{"formula": "MnP-type PtGe", "sg": "No. 62", "xc": "HSE12s", "DOS within ~0.2 eV of E_F [states/eV per atom]": 0.191}
{"formula": "trigonal Zr3SeTe5", "sg": "No. 156", "case": "biaxially strained by -1.6% in the (0001) plane", "xc": "DFT-LDA", "DOS within ~0.2 eV of E_F [states/eV per atom]": 0.313}
{"formula": "rhombohedral BaIrNiCu", "sg": "No. 160", "case": "biaxially strained by +1.6% in the (0001) plane", "xc": "HSE06 hybrid DFT", "DOS within ~0.2 eV of E_F [states/eV per atom]": 0.282, "average Fermi velocity [10⁵ m/s]": 5.248, "E_strain [meV per atom]": 9.362, "average in-plane stress (σ_xx + σ_yy)/2 (tensile > 0) [GPa]": 4.359}
{"formula": "BaAuGa2Al", "sg": "I-4m2", "xc": "r2SCAN meta-GGA", "DOS within ~0.2 eV of E_F [states/eV per atom]": 0.401}
{"formula": "cubic ZnPd2Cu", "sg": "No. 225", "case": "biaxially strained by +1.6% in the (110) plane", "xc": "DFT (PBEsol)", "DOS within ~0.2 eV of E_F [states/eV per atom]": 0.179, "average Fermi velocity [10⁵ m/s]": 9.314, "E_strain [meV per atom]": 6.250, "average in-plane stress (σ_xx + σ_yy)/2 (tensile > 0) [GPa]": 4.491}
{"formula": "tetragonal MgCd3", "sg": "No. 139", "case": "at the lattice parameters of MgAg3", "xc": "DFT (PBEsol)", "DOS within ~0.2 eV of E_F [states/eV per atom]": 0.316, "average Fermi velocity [10⁵ m/s]": 11.29, "orientationally averaged unscreened plasma frequency [eV]": 8.999, "in-plane Drude plasma frequency [eV]": 9.037, "Drude plasma energy ħω_p along the c axis [eV]": 8.925, "direction-averaged ρλ [10⁻¹⁶ Ω m²]": 8.470}
{"formula": "hexagonal PdRuGe", "sg": "No. 194", "xc": "optB88-vdW", "DOS within ~0.2 eV of E_F [states/eV per atom]": 0.809}
{"formula": "VCuGa2", "sg": "P4/mmm", "xc": "r2SCAN meta-GGA", "DOS within ~0.2 eV of E_F [states/eV per atom]": 0.300, "average Fermi velocity [10⁵ m/s]": 4.748, "orientationally averaged unscreened plasma frequency [eV]": 4.132, "in-plane Drude plasma frequency [eV]": 4.078, "Drude plasma energy ħω_p along the c axis [eV]": 4.239, "direction-averaged ρλ [10⁻¹⁶ Ω m²]": 17.71}
{"formula": "MnP-type PtSi", "case": "-2% [001] uniaxial strain", "xc": "r2SCAN+SOC", "DOS within ~0.2 eV of E_F [states/eV per atom]": 0.222, "E_strain [meV per atom]": 4.098, "tension-positive uniaxial stress [GPa]": -4.395}
{"formula": "tetragonal TiNbZn2", "sg": "No. 123", "case": "-1% [100] uniaxial strain", "xc": "HSE06 hybrid DFT", "DOS within ~0.2 eV of E_F [states/eV per atom]": 0.482, "average Fermi velocity [10⁵ m/s]": 5.074, "E_strain [meV per atom]": 0.679, "tension-positive uniaxial stress [GPa]": -1.321}
{"formula": "orthorhombic Fe5Pt", "sg": "No. 65", "xc": "DFT-LDA", "DOS within ~0.2 eV of E_F [states/eV per atom]": 0.955, "near-E_F spin polarization [%]": -12.54, "largest atomic spin magnetic moment [μB]": 2.548}
{"formula": "tetragonal Sc3Zn2Cd", "sg": "No. 123", "xc": "vdW-DF2", "DOS within ~0.2 eV of E_F [states/eV per atom]": 1.068}
{"formula": "hexagonal Sn2PbSi", "sg": "No. 187", "case": "-1% [0001] uniaxial strain", "xc": "mBEEF", "DOS within ~0.2 eV of E_F [states/eV per atom]": 0.147}
{"formula": "orthorhombic Hf2CuB2", "sg": "No. 65", "xc": "TM", "DOS within ~0.2 eV of E_F [states/eV per atom]": 0.376}
{"formula": "orthorhombic W2V2CN3", "sg": "No. 65", "case": "at the lattice parameters of Ti2V2CN3", "xc": "DFT (PBEsol)", "DOS within ~0.2 eV of E_F [states/eV per atom]": 0.654}
{"formula": "Heusler MnCo2Si", "sg": "Fm-3m", "case": "+1% biaxial strain in the (001) plane", "xc": "DFT-LDA", "DOS within ~0.2 eV of E_F [states/eV per atom]": 0.357, "average Fermi velocity [10⁵ m/s]": 4.485, "near-E_F spin polarization [%]": 73.66, "largest atomic spin magnetic moment [μB]": 2.825, "expt.": "unstrained MnCo2Si (Heusler, Fm-3m): ordered moment 3.57 μB (for Mn)"}
{"formula": "tetragonal Y2CoPtB", "sg": "No. 123", "case": "biaxially strained by +1.5% in the (110) plane", "xc": "r2SCAN meta-GGA", "DOS within ~0.2 eV of E_F [states/eV per atom]": 0.622, "E_strain [meV per atom]": 5.246, "average in-plane stress (σ_xx + σ_yy)/2 (tensile > 0) [GPa]": 3.048}
{"formula": "tetragonal CaPdAl6", "sg": "No. 123", "case": "biaxially strained by -0.8% in the (001) plane", "xc": "HSE06 hybrid DFT", "DOS within ~0.2 eV of E_F [states/eV per atom]": 0.254, "E_strain [meV per atom]": 1.222, "average in-plane stress (σ_xx + σ_yy)/2 (tensile > 0) [GPa]": -0.959}
{"formula": "rhombohedral La2TiTe", "sg": "No. 166", "case": "at the lattice parameters of La2IrTe", "xc": "PBEsol+SOC", "DOS within ~0.2 eV of E_F [states/eV per atom]": 1.450, "largest atomic spin magnetic moment [μB]": 1.219, "maximum magnitude of the site-projected orbital moment [μB]": 0.026}
{"formula": "tetragonal IrPtCu2", "sg": "No. 99", "case": "at the lattice parameters of IrNiCu2", "xc": "revTPSS", "DOS within ~0.2 eV of E_F [states/eV per atom]": 0.815, "average Fermi velocity [10⁵ m/s]": 3.822}
{"formula": "tetragonal La2MgO2", "sg": "No. 139", "xc": "r2SCAN meta-GGA", "DOS within ~0.2 eV of E_F [states/eV per atom]": 0.852, "orientationally averaged unscreened plasma frequency [eV]": 3.183, "in-plane Drude plasma frequency [eV]": 3.509, "Drude plasma energy ħω_p along the c axis [eV]": 2.399, "direction-averaged ρλ [10⁻¹⁶ Ω m²]": 18.29, "ρλ figure of merit for basal-plane transport [10⁻¹⁶ Ω m²]": 15.52}
{"formula": "Zr2PdSb3", "sg": "P-4m2", "case": "+3% biaxial strain in the (001) plane, other dimensions held", "xc": "LDA+SOC", "DOS within ~0.2 eV of E_F [states/eV per atom]": 0.565}
{"formula": "L21 TaCo2Al", "case": "-0.75% [110] uniaxial strain", "xc": "TPSS", "DOS within ~0.2 eV of E_F [states/eV per atom]": 0.238, "average Fermi velocity [10⁵ m/s]": 4.257, "near-E_F spin polarization [%]": 98.73, "largest atomic spin magnetic moment [μB]": 1.029, "expt.": "unstrained TaCo2Al (Fm-3m): ordered moment 0.75 μB (for Co)"}
{"formula": "tetragonal Sc2TiSiC", "sg": "No. 123", "case": "at the lattice parameters of Sc2TiGaC", "xc": "DFT-LDA", "DOS within ~0.2 eV of E_F [states/eV per atom]": 0.696}